First-principles data

When Pb2SeTe (Pmc21) is calculated with mBJ, the calculated band-gap energy is 0.68 eV. Experiment gives PbSe0.5Te0.5 (alloy, Fm-3m) a band gap of 0.3 eV (300 K, optical gap).
We ran LDA on orthorhombic Ti2V4TaNbSi8 (Amm2) and found that its calculated band-gap energy is 0.00 eV.
We ran LDA on orthorhombic W2TeMoO12 (Pmmm) (at 1.5 GPa) (remark: doubtful: the gap is so narrow that the bands may be crossed or inverted) and found that its calculated band-gap energy is 0.13 eV.
We ran PW91 on cubic perovskite SrFeO3 (Pm-3m) (no spin) and found that its calculated band-gap energy is 0.00 eV. In the lab, SrFeO3 (Pm-3m) shows a band gap of 0.0 eV (film, ellipsometry).
When orthorhombic ordered Sn0.25Si0.75O2 (Immm) is calculated with HSE06, the calculated band-gap energy is 5.67 eV.
We ran PBE on tetragonal InGa2SbN4 (P-42m) and found that its calculated band-gap energy is 0.00 eV.
We ran HSE06@PBE on triclinic SiO2 (P1) (-0.5% biaxial strain in the (001) plane) and found that its calculated band-gap energy is 7.50 eV. Experimentally, unstrained SiO2 (phase not stated) has a band gap of 9.0 eV (indirect).
When MgTe (Fm-3m) is calculated with HSE06, the calculated band-gap energy is 1.10 eV. Experiment gives MgTe (phase not stated) a band gap of 3.6 eV.
We ran PBE+D4 on a two-dimensional crystal of Al4TeSSe2 and found that its calculated band-gap energy is 1.49 eV.
We ran LDA on Nb2TiO6 (P-3m1) and found that its calculated band-gap energy is 0.00 eV.
When monoclinic K2LaLuS4 (C2/m) is calculated with LDA, the calculated band-gap energy is 2.24 eV.
We ran PW91 on tetragonal Bi2O2Se (I4/mmm) and found that its calculated band-gap energy is 0.52 eV.